DFT-r2SCAN run on MgPtSc2O6 in R-3, at 600 kelvin finished: lattice heat conductivity = 6.0 W m⁻¹ K⁻¹, k_L (no isotope scattering) = 6.0 W m⁻¹ K⁻¹, lattice thermal conductivity at a grain size of 100 nm = 4.6 W m⁻¹ K⁻¹, phonon thermal diffusivity D_ph = 1.8 mm²/s, C_V per unit volume = 3.35 MJ/(m³ K), anharmonic phonon linewidth as a percentage of phonon frequency (weighted by heat capacity) = 3.1
r2SCAN + SOC run on Ag2Ga2SeS3 in C2, holes in the valence band finished: thermoelectric power at 900 K and a carrier density of 1e+18 cm⁻³ = 759 uV/K, thermoelectric power at 900 K and a carrier density of 1e+19 cm⁻³ = 563 uV/K, thermoelectric power at 900 K and a carrier density of 1e+20 cm⁻³ = 367 uV/K, thermoelectric power at 900 K and a carrier density of 1e+21 cm⁻³ = 182 uV/K
DFT-r2SCAN run on Bi2ScAlO6 in P2_1/c (remark: without LO-TO splitting) finished: highest-frequency Γ mode without LO–TO splitting = 670 1/cm
r2SCAN + SOC run on KAs4O6Br in P6/mmm, electrons finished: thermoelectric power at 300 K and a carrier density of 1e+18 cm⁻³ = -573 uV/K, thermoelectric power at 300 K and a carrier density of 1e+19 cm⁻³ = -379 uV/K, thermoelectric power at 300 K and a carrier density of 1e+20 cm⁻³ = -210 uV/K, thermoelectric power at 300 K and a carrier density of 1e+21 cm⁻³ = -84 uV/K
r2SCAN + SOC run on stillwellite-type strontium boroarsenate, n-type conduction finished: max. power factor/τ (T = 300 K) = 3.0 ×10¹⁰ W/(m K² s), max. power factor/τ (T = 600 K) = 8.1 ×10¹⁰ W/(m K² s), max. power factor/τ (T = 900 K) = 14 ×10¹⁰ W/(m K² s)
HSE06 + SOC run on LuRh3C in Pm-3m, holes in the valence band finished: max. power factor/τ (T = 300 K) = 14 ×10¹⁰ W/(m K² s), max. power factor/τ (T = 600 K) = 36 ×10¹⁰ W/(m K² s), max. power factor/τ (T = 900 K) = 49 ×10¹⁰ W/(m K² s)
r2SCAN+U run on Ca3CoMnO6 in C2/c finished: magnetic moment per atom = 0.00 μB per atom
r2SCAN+rVV10 run on copper germanium telluride in Imm2 finished: mean on-site interatomic force constant (IFC) for Cu = 78 N/m, mean on-site interatomic force constant (IFC) for Ge = 136 N/m, mean on-site interatomic force constant (IFC) for Te = 126 N/m
DFT-r2SCAN run on MnPt7 in Fm-3m (remark: without LO-TO splitting) finished: highest-frequency Γ mode without LO–TO splitting = 203 1/cm
DFT-r2SCAN run on orthorhombic distrontium germanide finished: average LO phonon energy = 17 meV
r2SCAN+U run on MgCoF6 in R-3, at 300 kelvin finished: single-grain lattice thermal conductivity κ_l (a axis, 100 nm grain) = 5.8 W m⁻¹ K⁻¹, b-axis lattice thermal conductivity of a single 100 nm grain = 5.8 W m⁻¹ K⁻¹, κ_L ∥ c (within one 100 nm grain) = 7.7 W m⁻¹ K⁻¹
HSE06 + SOC run on Sr2YSbO6 in P21/c, electrons finished: thermoelectric power at 600 K and a carrier density of 1e+18 cm⁻³ = -481 uV/K, thermoelectric power at 600 K and a carrier density of 1e+19 cm⁻³ = -287 uV/K, thermoelectric power at 600 K and a carrier density of 1e+20 cm⁻³ = -133 uV/K, thermoelectric power at 600 K and a carrier density of 1e+21 cm⁻³ = -74 uV/K
HSE06 + SOC run on lead hydroxide bromide in Pnma, holes in the valence band finished: thermoelectric power at 300 K and a carrier density of 1e+18 cm⁻³ = 634 uV/K, thermoelectric power at 300 K and a carrier density of 1e+19 cm⁻³ = 436 uV/K, thermoelectric power at 300 K and a carrier density of 1e+20 cm⁻³ = 242 uV/K, thermoelectric power at 300 K and a carrier density of 1e+21 cm⁻³ = 77 uV/K
DFT-HSE06 run on TlErSe2 in R-3m finished: undoped thermopower S at 900 K with relaxation time inversely proportional to the DOS = 884 uV/K
DFT-r2SCAN run on Ca2ZnAsP in Cmc2_1, at 300 kelvin finished: median heat-carrier MFP = 23 nm, median phonon group velocity (heat-carrying modes) = 2.7 km s⁻¹, median heat-carrier lifetime = 7.7 ps
DFT-r2SCAN run on Sr2CuTeO6 in I4/m (remark: without LO-TO splitting) finished: highest-frequency Γ mode without LO–TO splitting = 711 1/cm [lab value: highest zone-centre phonon = 750.6 cm⁻¹ (polycrystal, 295 K, Raman)]
r2SCAN + SOC run on BaZn(CO3)F2 in P6_3/m, holes in the valence band (remark: The holes are so heavy that they may hop rather than move in bands, which the calculation assumes) finished: max. power factor/τ (T = 300 K) = 7.7 ×10¹⁰ W/(m K² s), max. power factor/τ (T = 600 K) = 4.7 ×10¹⁰ W/(m K² s), max. power factor/τ (T = 900 K) = 3.4 ×10¹⁰ W/(m K² s)
DFT-r2SCAN run on BaMg2(AsO4)2 in R-3 finished: mean on-site interatomic force constant (IFC) for Ba = 59 N/m, mean on-site interatomic force constant (IFC) for Mg = 184 N/m, mean on-site interatomic force constant (IFC) for As = 806 N/m, mean on-site interatomic force constant (IFC) for O = 265 N/m
DFT-r2SCAN run on Sc2Fe3Si in P6_3/mmc finished: phonon band center = 224 1/cm, first-moment Debye temperature = 430 K, max. phononic bandgap width = 48 1/cm, vibrational energy at 0 K = 41.7 meV atom⁻¹, heat capacity per unit mass at constant volume and 298 K = 0.474 J/g·K
DFT-r2SCAN run on VRuAs in F-43m (remark: signs depend on the cell's orientation) finished: second-order NLO tensor element d14 = 23.4 pm/V
DFT-r2SCAN run on Zn(IO3)2 in P21 finished: maximum e_33 over all directions = 1.32 C/m2, maximum longitudinal piezoelectric strain coefficient = 43.7 pC/N, maximum shear piezoelectric coefficient d = 40.8 pC/N, magnitude of the hydrostatic piezoelectric coefficient d_h = 37.4 pC/N, largest longitudinal piezoelectric voltage constant = 436 mV m/N, maximum thickness-mode electromechanical coupling coefficient k_t² = 40.0 %
r2SCAN+U run on Ca2GaMoO6 in P2_1/c finished: root-mean-square displacement of Ca along one axis at 0 K = 0.048 Å, root-mean-square displacement of Ga along one axis at 0 K = 0.036 Å, root-mean-square displacement of Mo along one axis at 0 K = 0.030 Å, root-mean-square displacement of O along one axis at 0 K = 0.056 Å
DFT-r2SCAN run on anticotunnite lithium sulphide finished: vibrational Helmholtz free energy at 50 K = 52 meV atom⁻¹, vibrational Helmholtz free energy at 100 K = 51 meV atom⁻¹, vibrational Helmholtz free energy at 200 K = 41 meV atom⁻¹, vibrational Helmholtz free energy at 298 K = 23 meV atom⁻¹, vibrational Helmholtz free energy at 600 K = -73 meV atom⁻¹, vibrational Helmholtz free energy at 1000 K = -258 meV atom⁻¹
DFT-r2SCAN run on LiCuO in I4/mmm finished: NN Cu–O separation = 1.84 Å, NN Li–O separation = 1.94 Å